According to mBJ, orthorhombic SnSi2O6 (space group No. 21) has a theoretical Eg^dir of 5.851 eV.

According to HSE06 hybrid DFT, a sheet of MoS2 (+1.6% uniaxial strain in its plane, at right angles to a shortest lattice vector) has a theoretical Eg^dir of 2.071 eV.

At the PBE0@PBE level, monoclinic ordered Sn0.5Si0.5O2 (space group No. 4) shows a theoretical Eg^dir of 5.576 eV.

According to PBEsol+D3(BJ), Sn5S3Se7 (space group Cm) (+2.25% shear strain between [010] and [100]) has a theoretical Eg^dir of 0.545 eV.

At the HSE06@PBE level, alpha-GeSe (space group Pnma) (-1% biaxial strain in the (100) plane) shows a theoretical Eg^dir of 1.411 eV. Experimentally, unstrained GeSe (Pnma) has a smallest direct gap of 1.15 eV (single crystal, room-temperature absorption).

At the B3LYP level, trigonal Cd2HgS3 (space group No. 156) shows a theoretical Eg^dir of 1.572 eV.

At the r2SCAN meta-GGA level, cubic Li6CdCl8 (space group No. 225) shows a theoretical Eg^dir of 4.688 eV.

At the r2SCAN+D3(BJ) level, Ga8Se7S (space group P3m1) (at 1 GPa) shows a theoretical Eg^dir of 1.259 eV.

At the PBE+D3(BJ) level, orthorhombic ordered In0.5Al0.5As0.5P0.5 (space group No. 31) shows a theoretical Eg^dir of 1.262 eV.

According to HSE06 hybrid DFT, trigonal yttrium sesquioxide (space group No. 164) (on the lattice of La2O3) has a theoretical Eg^dir of 5.015 eV. In experiments on unstrained Y2O3 (Ia-3), the band gap is 5.6 eV (approximate).

According to GGA-PBEsol, tetragonal ordered Ba0.5Ca0.5SnO3 (space group No. 123) (on the lattice of BaCaTi2O6) has a theoretical Eg^dir of 3.689 eV.

At the GW (G0W0 from PBE) level, cubic titanium orthosilicate (space group No. 216) shows a theoretical Eg^dir of 7.125 eV.

At the HSE06 hybrid DFT level, trigonal MgZnAsCl (space group No. 156) shows a theoretical Eg^dir of 0.348 eV.

At the HSE06@PBE level, monoclinic Pb7S5Te2 (space group No. 12) shows a theoretical Eg^dir of 0.580 eV.

At the GGA-PBE level, a nanosheet of BiSbIBr5 (+0.75% biaxial strain in its plane) shows a theoretical Eg^dir of 2.566 eV.

According to HSE06 hybrid DFT, AlInGa2O6 (space group P-3m1) (+1% biaxial strain in the (0001) plane) has a theoretical Eg^dir of 3.852 eV.

According to HSE06 hybrid DFT, TaNbV2O10 (space group Amm2) has a theoretical Eg^dir of 2.996 eV.

At the SCAN level, xenotime YPO4 (space group I41/amd) shows a theoretical Eg^dir of 6.773 eV. In experiments on YPO4 (I41/amd), the optical gap is 8.55 eV (powder, 7 K, exciton peak in VUV luminescence excitation spectrum).

According to DFT-LDA, tetragonal ordered Zn0.5Hg0.5Te (space group No. 115) (+0.5% biaxial strain in the (001) plane) has a theoretical Eg^dir of 0.182 eV.

At the GW (G0W0 from PBE) level, zinc-blende ZnS (space group F-43m) (+1% uniaxial strain along [110]) shows a theoretical Eg^dir of 3.079 eV. As measured, unstrained ZnS (zincblende, F-43m) has a band gap of 3.68 eV (300 K).

At the HSE06 hybrid DFT level, ilmenite-type magnesium metastannate (space group No. 148) shows a theoretical Eg^dir of 4.665 eV.

At the optB88-vdW level, Pb2ZrSnO6 (space group Pmm2) (-0.5% biaxial strain in the (001) plane) shows a theoretical Eg^dir of 2.279 eV.

At the HSE06@PBE level, a sheet of Hf2S3Se shows a theoretical Eg^dir of 1.937 eV.

According to DFT-LDA, hexagonal indium(II) telluride (space group No. 187) (remark: doubtful: the gap is so narrow that the bands may be crossed or inverted) has a theoretical Eg^dir of 0.133 eV. Experimentally, InTe (tetragonal TlSe-type, I4/mcm) has a band gap of 0.4 eV (77 K, scanning tunnelling spectroscopy).